Simulation summary

Crystal, Symmetry, System, Functional, Remark, Result, observed
ZnHgF4, Cmmm, -, DFT (LDA), -, formation energy per atom -1.99 eV/atom, -
Sn2Ge2SSe3, -, "two-dimensional (2D) nanosheet, biaxially strained in plane by +1%", HSEsol, -, theoretical minimum direct band gap 1.593 eV, -
galena (lead(II) sulfide), -, -, r²SCAN+rVV10, -, Voigt-Reuss-Hill Poisson ratio ν_VRH 0.271; longitudinal sound speed in the polycrystalline material 3.781 km s⁻¹; transverse sound velocity vt of the polycrystalline aggregate 2.119 km s⁻¹; θD from the mean sound velocity 236.8 K, "Poisson's ratio 0.267 (isotropic-solid value), longitudinal speed of sound 3.65 km/s (from the elastic moduli and density), transverse speed of sound 1910 m/s (NaCl type), Debye temperature 225 K (cubic NaCl, calorimetric, three-dimensional Debye fit, 50 K to room temperature)"
Ti3ZrSi3Ge, Pm, (001) plane strained biaxially by -4.5%, optB86b-vdW, -, electronic DOS in a window of about ±0.2 eV centered on the Fermi energy 0.406 states/eV per atom, -
HgMg2S3, P3m1, -, DFT-PBE, -, theoretical band gap Eg 0.74 eV, -
Sn3CdO4, P4mm, -, r²SCAN+rVV10, -, electronic DOS in a window of about ±0.2 eV centered on the Fermi energy 0.056 states/eV per atom, -
W2MoTe2SSe3, -, sheet, DFT-PBE, -, hole effective mass (harmonic mean over directions) 0.548 m_0, -
SbOF, P21/c, -, PBE+D3(BJ), doubtful, cell parameter along the b axis 6.378 Å; lattice constant c 5.326 Å, -
Hg2SSe, P-4m2, -, Stillinger-Weber (force field), -, lowest optical phonon frequency at Γ (imaginary shown as negative) 69.80 1/cm, -
Ga3PSb2, P3m1, "ε = +3% along [11-20], all other strain components zero", DFT-PBEsol, -, average distance from each atom to its closest neighbor 2.509 Å; d_min(Sb–first shell) 2.606 Å; maximum first-shell bond length around antimony 2.665 Å, -
MoWTaP3, P-6, -, DFT-PBEsol, -, V/N 14.6 Å3/atom, -
Pt3Ti3GeSi2, P-62m, (0001) plane strained biaxially by -1%, DFT (r2SCAN), -, V/N 15.0 Å3/atom, -
HfSSe, -, two-dimensional (2D) nanosheet, DFT (LDA), -, formation energy per atom -1.47 eV/atom, -
SnSiGeO6, P2, -, MACE-MPA-0 (machine-learned potential), -, formation energy per atom -2.04 eV/atom, -
Mo4S7Se, Pm, -, HSE06@PBE, -, theoretical band gap Eg 1.22 eV, -
ZnHgTe2, R3m, -, r²SCAN+SOC, -, V/N 31.8 Å3/atom, -
Ti2NbSi6, C222, -, MACE-MPA-0 (machine-learned potential), -, bulk elastic modulus 191 GPa, -
Co2Na2SO6, P-1, -, DFT (r2SCAN), -, net spin moment 0.00 Bohr magnetons per atom, -
LiSbS2, Pmmm, -, DFT (LDA), -, formation energy per atom -0.61 eV/atom, -
Al5CuW2, P4/mmm, (110) plane strained biaxially by +0.8%, SCAN, doubtful, electronic DOS in a window of about ±0.2 eV centered on the Fermi energy 0.099 states/eV per atom, -
Ge2SSe, -, "two-dimensional (2D) nanosheet, biaxially strained in plane by -1%", DFT-PBE, -, average distance from each atom to its closest neighbor 2.474 Å; vertical distance between the top and bottom atoms 2.648 Å; d_min(Se–first shell) 2.551 Å; maximum first-shell bond length around selenium 2.618 Å, -
GaLiSSe, P3m1, -, PBE+D3(BJ), -, electronic DOS in a window of about ±0.2 eV centered on the Fermi energy 0.191 states/eV per atom, -
AlScN2, R-3m, -, DFT-PBEsol, -, density 4.261 g/cm^3; average distance from each atom to its closest neighbor 2.111 Å, -
LaTi2SbO6, Cm, -, DFT-PBEsol, -, formation energy per atom -2.72 eV/atom, -
TiHfN, Cmmm, (100) plane strained biaxially by -2%, DFT-PBEsol, -, maximum first-shell bond length around nitrogen 2.166 Å; εzz (z normal to the (100) plane) 1.141 %, -
HfTa2Mo2C5, C2/m, +3% shear strain between [100] and [010], WC, -, electronic DOS in a window of about ±0.2 eV centered on the Fermi energy 0.301 states/eV per atom, -
Ge3SiO8, C2, -, DFT-PBEsol, -, effective mass of electrons 0.51 m_0, -
MnFe2Ge, R-3m, -3% biaxial strain in the (0001) plane, DFT-PBE, doubtful, net spin moment 0.00 Bohr magnetons per atom, "unstrained MnFe2Ge (hexagonal DO19, P63/mmc): saturation moment per atom 1.255 μB (5 K, vibrating sample magnetometry)"
VPt2Si3, Pmc21, "+2.4% biaxial strain in the (001) plane, other dimensions held", PET-OMAD-S (machine-learned potential), -, strain energy 20.65 meV/atom; avg. in-plane stress (+ = tension) 9.225 GPa, -
Al3GaB2As6, Cm, (001) plane strained biaxially by -0.5%, DFT (LDA), -, hole effective mass (harmonic mean over directions) 0.195 m_0, -
GeBiGaSe4, I-4m2, at the lattice parameters of GeBiSbSe4, optB88-vdW, doubtful, electronic DOS in a window of about ±0.2 eV centered on the Fermi energy 0.271 states/eV per atom, -
LiAgClBr, P4/mmm, +1.2% biaxial strain in the (100) plane, DFT-PBEsol, -, V/N 20.6 Å3/atom, -